r²SCAN+D4 run on bismuth selenide BiSe2 (C2/m, monoclinic) finished: V/N = 28 Å³/atom
r²SCANh run on strontium lutetium hafnium nitride Sr8LuHf7N16 (C2/m, monoclinic) finished: V/N = 14 Å³/atom
r2SCAN run on cadmium plutonium oxide CdPuO4 (C2/m, monoclinic) finished: V/N = 12 Å³/atom
r²SCAN+rVV10 run on zirconium cobalt copper germanide Zr2CoCuGe2 (Pmc21, orthorhombic) finished: V/N = 16 Å³/atom
r²SCAN+rVV10 run on tetragonal double perovskite Sr2GaSbO6 finished: V/N = 12 Å³/atom
r2SCAN run on thallium thorium telluride Tl4ThTe4 (C2/m, monoclinic) finished: V/N = 38 Å³/atom
r²SCAN+rVV10 run on CsTlSe (P4/nmm) finished: V/N = 38 Å³/atom
r²SCAN+rVV10 run on Sc2Te3 (Fddd) finished: V/N = 30 Å³/atom [experiment: volume = 29.41 Å³/atom (298 K, diffraction)]
r²SCAN+U run on potassium silver oxide KAgO (I4/mmm, tetragonal) finished: V/N = 22 Å³/atom [experiment: volume = 22.40 Å³/atom (diffraction)]
r²SCAN+U run on Sr16MnV7O32 (Pmmm) finished: V/N = 13 Å³/atom
HSE06 run on CaSn(BO3)2 (R-3) finished: V/N = 11 Å³/atom [experiment: volume = 10.96 Å³/atom (diffraction)]
r2SCAN run on scandium osmium phosphide ScOsP (P-62m, hexagonal) finished: V/N = 15 Å³/atom